Compound & Symmetry & System & Functional & Remark & Result & measured \\
\hline
Mn2FeZn & P4/mmm & - & PET-OMat-S (machine-learned potential) & doubtful: it relaxed to a cell whose proportions differ from the given one's by over 8% & bulk modulus 86 GPa & - \\
orthorhombic InGaS3 & Cmc2_1 & biaxial ε∥ = +1.5%, (010) plane & PET-OMat-S+D3(BJ) (machine-learned potential) & - & lowest optical phonon at the zone centre (negative if imaginary) 40.12 cm⁻¹ & - \\
monoclinic ordered Sn0.75Ge0.25S & Pm & in the unit cell of Sn3GeSe4 & r2SCAN+rVV10 & - & mean distance to the nearest neighbour 2.558 Å; mean distance from the S site to its 3 nearest neighbours 2.613 Å & - \\
hexagonal ZrZnIn & P6_3/mmc & - & PBEsol & - & volume 19 Å³ per atom & - \\
rhombohedral SiP & R3m & - & HSE06+D3(BJ) & - & theoretical band gap 0.8 eV & SiP (Cmc21): band gap 1.71 eV \\
tetragonal Y5Ga & P4/mmm & - & SevenNet-0 (machine-learned potential) & - & lowest optical phonon at the zone centre (negative if imaginary) 29.49 cm⁻¹ & - \\
monoclinic Hf4NbVC6 & C2/m & - & WC & - & theoretical band gap 0.0 eV & - \\
GaCl3 & P-1 & - & HSE06+D3 & - & lowest optical phonon at the zone centre (negative if imaginary) 31.36 cm⁻¹ & - \\